Computed values

According to DFT-HSE06, a freestanding sheet of CaBi2S4 has an electron affinity χ of 4.75 eV.

According to DFT-r2SCAN, a neutral Ca vacancy in Ca2AgCu3Sn4 (P-4m2) (30-atom cell) has an average displacement of first-nearest-neighbor atoms away from the defect site of -0.004 Å and a maximum host-atom displacement Δr_max of 0.132 Å.

According to PET-OMAD-S (machine-learned potential), LiAuC2 (P-6m2) has a K0 of 56 GPa.

At the DFT-PBEsol level, a neutral Ga-on-In antisite (next to 1 As and 3 N) in InGaNAs (Cm) (32-atom cell, from the pure elements) shows an E_f of -0.10 eV.

At the rev-vdW-DF2 level, a tungsten-for-molybdenum substitution in TaMoSi2C4 (P3m1) (1 in 4) shows an electronic density of states near the Fermi level (within about 0.4 eV) of 0.352 states/eV per atom.

According to DFT (LDA), Se substituting for S (site 4 of 6) in a sheet of Sb3AsS6 (1 in 18) has a calculated largest Eg near the Fermi energy of 0.842 eV and a calculated gap between the highest occupied and lowest unoccupied levels of 0.842 eV.

At the DFT-r2SCAN level, the BaCaAs2(11-20) surface (P-6m2) (7.1 Å film) (remark: doubtful: the cells may differ in a second way, such as a distortion that only some of them made, so their differences needn't come from the stated change) shows a surface energy γ of 0.84 J/m^2.

According to DFT (LDA), a freestanding sheet of NiSeS has an electronic density of states near the Fermi level (within about 0.4 eV) of 0.474 states/eV per atom.

At the MACE-MPA-0 (machine-learned potential) level, a neutral nitrogen antisite on the carbon site in Cs2FeNiC6N6 (Fm-3m) (32-atom cell, from the pure elements) shows an E_f of -0.17 eV.

At the DFT-HSE06 level, a hafnium-for-zirconium substitution in Y3Zr3TaN8 (R-3m) (1 in 12) shows an electronic density of states near the Fermi level (within about 0.4 eV) of 0.159 states/eV per atom.

According to MVS, a vanadium-for-niobium substitution in YNbN2 (P63/mmc) (1 in 8) (remark: doubtful: the average over energy may be far from the value at the Fermi level itself, and can even change the other way) has an electronic density of states near the Fermi level (within about 0.4 eV) of 0.039 states/eV per atom.

According to HISS, a (111)-cut slab of Rb2ZrBr6 (about 12 Å thick (on the ordered crystal's own axes)) has a calculated lowest direct band-gap energy E_dir of 4.482 eV.

According to PBEsol+SOC, a cobalt-for-tin substitution in chalcopyrite zinc tin phosphide (I-42d) (1 in 8) has a cell spin magnetic moment of 0.997 Bohr magnetons, a highest spin magnetic moment among all atomic sites of 0.754 Bohr magnetons and a largest single-atom μ_orb (magnitude) of 0.029 Bohr magnetons.

At the PET-OMat-S+D3(BJ) (machine-learned potential) level, As4Te3S3 (Cm) shows an arithmetic mean of the Voigt and Reuss shear moduli of 20.67 GPa, an aggregate Young's modulus Y (VRH) of 51.71 GPa, an ω_max(Γ) of the simulation cell of 316.5 cm-1, a ΔH_mix relative to As2Te3 (C2/m) and As2S3 (C2/m) of 34.65 meV atom⁻¹ and a VRH Poisson's ratio of 0.251.

At the DFT-r2SCAN level, RuIr2NiAl4 (P4mm) shows an E_f of -0.90 eV per atom.

At the DFT-PBEsol level, Sn4SSe2Te (P4mm) shows an atomic volume of 27.2 Å^3/atom.

At the DFT-r2SCAN level, Pt substituting for Ni in Na2TiNi2S4 (P-1) (1 in 6) shows an electronic density of states near the Fermi level (within about 0.4 eV) of 0.496 states/eV per atom.

According to MACE-MPA-0 (machine-learned potential), tetragonal triuranium silicide has an atomic volume of 18.9 Å^3/atom. Experimentally, it has a volume of 19.77 Å³/atom (diffraction).

According to DFT-HSE06, a neutral barium interstitial in Ba4SbS2 (P21/m) (28-atom cell) has an electronic density of states near the Fermi level (within about 0.4 eV) of 0.428 states/eV per atom.

According to DFT-HSE06, a neutral vacancy on the aluminum sublattice in ScAlGe (P4/nmm) (24-atom cell) has an electronic density of states near the Fermi level (within about 0.4 eV) of 0.396 states/eV per atom.

At the DFT-r2SCAN level, the LaRh2(10-10) surface (P63/mmc) (4.6 Å film) shows an avg. NN distance rNN of 2.755 Å, a film thickness t from the outermost nuclear positions of 3.357 Å and a minimum distance between any two atoms of 2.542 Å.

At the DFT-PBEsol level, CrRu2Zn (P4/mmm) shows an atomic volume of 12.8 Å^3/atom.

At the MGGAC level, a (100)-cut slab of SrMgAg (about 8 Å thick (on the ordered crystal's own axes), with Cu for the outermost Ag) shows a work function of 3.32 eV.

According to r2SCAN+rVV10, a freestanding sheet of CaTlI3 (P21/m) (4 layers) has a calculated electronic band gap of 3.52 eV.

According to DFT-PBEsol, N substituting for O (site 5 of 5) in Cs2Bi2O5 (P1) (20% N) has a length of lattice vector a of 6.025 Å, a b-axis length of 6.282 Å, a cell parameter along the c axis of 7.271 Å, a mean dopant–neighbour distance over the 2 closest atoms of 2.148 Å and a relative change in volume per atom of 1.224 %.

At the DFT-r2SCAN level, a barium-for-strontium substitution (8-fold site) in Sr3PdP4 (Immm) (1 in 12) shows a length of lattice vector a of 4.730 Å, a b-axis length of 5.492 Å, a cell parameter along the c axis of 15.29 Å, a mean dopant–neighbour distance over the 8 closest atoms of 3.235 Å and a relative change in volume per atom of 0.978 %.

According to DFT-HSE06, the (100) surface of Cd2ZnTe3 (C2) (20.2 Å film) has an electron affinity χ of 3.78 eV.

According to OFR2, the Ca2Ni(010) surface (Pnma) (7.9 Å film) (remark: doubtful: it includes the strain energy of another functional's geometry) has a surface energy γ of 0.79 J/m^2.

According to DFT-PBEsol, a neutral vacancy on the calcium sublattice (next to 4 Ba, 6 Ca and 2 Sr) in Ba3Sr3Ca8 (P-1) (28-atom cell) has an electronic density of states near the Fermi level (within about 0.4 eV) of 1.415 states/eV per atom.

At the DFT (LDA) level, the LiBiF4(101) surface (I41/a) (4.8 Å film) (remark: doubtful: it includes the strain energy of another functional's geometry) shows a surface energy γ of 0.99 J/m^2.

At the AM05 level, a neutral magnesium antisite on the tin site in Mg2Au4CuSn (R-3m) (32-atom cell) shows an electronic density of states near the Fermi level (within about 0.4 eV) of 0.278 states/eV per atom.

According to DFT (LDA), Lu4SnGeTe2 (I-4) (remark: doubtful: it includes the strain energy of another functional's geometry) has a ΔH_mix relative to Lu2GeTe (I-42d) and Lu2SnTe (I-42d) of 0.063 meV atom⁻¹.